Simulation summary

Compound; Symmetry; Case; Theory; Remark; Result; experimental value
tetragonal Ta2Mo2TiC5; I4/mmm; -; SevenNet-l3i5 (machine-learned potential); -; volume per atom 11 Å^3/atom; -
orthorhombic ordered Ge0.5Si0.5O2; Cmmm; -; PBEsol+D3; -; volume per atom 9 Å^3/atom; -
HfVTiN3; P-3m1; P-3m1 order with 0% unlike pairs; PET-OMat-S (machine-learned potential); -; total energy with respect to the P3m1-ordered phase 10.45 meV/atom; -
NiAuSn8; C222; -1% biaxial strain in the (001) plane; LDA; -; "density of states N(E) averaged over approximately E_F ± 0.2 eV 0.372 states/eV per atom; ΔE vs. the undeformed cell 2.223 meV/atom; ⟨σ_∥⟩ (tension positive) -1.615 GPa"; -
orthorhombic SiO2 (silica); Pccn; (100) biaxial strain, ε = +1%; r²SCAN; -; "unit cell dimension a 4.670 Å; b-axis lattice constant 8.146 Å; unit cell dimension c 8.674 Å; D_calc 2.419 g/cm^3; average nearest-neighbor distance 1.612 Å; smallest first-neighbour distance of silicon 1.607 Å"; unstrained SiO2 (amorphous, fused quartz): density = 2200 kg/m³ (298 K)
orthorhombic Ta3WO8; Cmmm; -; rSCAN; -; density of states N(E) averaged over approximately E_F ± 0.4 eV 0.398 states/eV per atom; -
monoclinic CoCrSi2; P21; +4.5% shear deformation between [001] and [010]; PBE; -; magnetization M 0.2 μ_B/atom; -
orthorhombic FeCoPtNi; Pmmm; -; PBEsol; -; enthalpy of formation -0.1 eV atom⁻¹; -
orthorhombic silicon diselenide; -; (100) biaxial strain, ε = -0.5%; SevenNet-0+D3(BJ) (machine-learned potential); doubtful: it relaxed to a cell whose proportions differ from the given one's by over 8%; volume per atom 27 Å^3/atom; unstrained SiSe2 (Ibam): volume = 28.28 Å³/atom (diffraction)
monoclinic Zn6Se3TeS2; P2; -; mBJ; -; theoretical direct band gap 1.640 eV; -
hexagonal FeSb (iron monoantimonide); P63/mmc; -; MACE-MPA-0 (machine-learned potential); not the ground state; volume per atom 18 Å^3/atom; -
hexagonal Hf3C2; P63/mmc; at 8 GPa; PBE; -; density of states N(E) averaged over approximately E_F ± 0.2 eV 0.221 states/eV per atom; -
HfSi3O8; P2/m; -; rev-vdW-DF2; -; electron band mass 0.79 m0; -
B1 lead sulfide; -; input structure in space group R3m; PET-MAD-S 1.6 (machine-learned potential); -; compression modulus 57 GPa; bulk modulus = 52.9 GPa
trigonal CdMn2Te3; P3m1; uniaxial strain ε = +1% along [0001]; PBE; -; avg. transverse strain ε_T -0.342 %; -
hexagonal La2O3 (lanthanum oxide); P6/mmm; input structure in space group P-62m; RPBE+D3; -; theoretical direct band gap 1.961 eV; La2O3 (C-form, Ia-3): optical gap = 5.6 eV (film, onset of strong absorption, UV absorption edge)
monoclinic Ge2Si; C2/m; (001) biaxial strain, ε = +1%; PBEsol; -; lowest zone-center optical phonon frequency (negative if imaginary) 83.53 cm⁻¹; -
tetragonal TiCo2Al; P4/mmm; uniaxial strain ε = -4.5% along [001]; r²SCAN; -; "density of states N(E) averaged over approximately E_F ± 0.2 eV 0.289 states/eV per atom; average v_F 4.376 10⁵ m/s; spin polarization near E_F 86.97 %; largest on-site spin moment 0.832 μB; ΔE vs. the undeformed cell 19.12 meV/atom; uniaxial stress σ (positive in tension) -12.05 GPa"; unstrained TiCo2Al (Fm-3m): ordered moment = 0.35 μB (for Co)
rhombohedral Li8HfO6; R-3; (0001) biaxial strain, ε = +1.2%; HSE06@PBE; -; theoretical direct band gap 7.252 eV; -
TaCu; P-6m2; -; EAM (force field); -; "c11 76.17 GPa; c12 251.6 GPa; c13 53.84 GPa; c33 243.9 GPa; c44 27.84 GPa"; -
cubic NbN (niobium nitride); Fm-3m; at 7.5 GPa; optB88-vdW; -; average v_F 8.601 10⁵ m/s; -
cubic Mn3GaN (manganese gallium nitride); Pm-3m; +1.6% biaxial strain parallel to (001), zero out-of-plane strain; PBEsol; -; "average nearest-neighbor distance 2.034 Å; smallest first-neighbour distance of nitrogen 1.863 Å; longest center-to-vertex distance in the N coordination polyhedron 1.893 Å"; -
cubic CsPbBr3; Pm-3m; -; CHGNet 0.3.0 (machine-learned potential); without LO-TO splitting; ω_max(Γ) 97 cm⁻¹; -
trigonal CdMnTe2; P-3m1; uniaxial strain ε = -2% along [0001]; LDA; -; volume per atom 24 Å^3/atom; -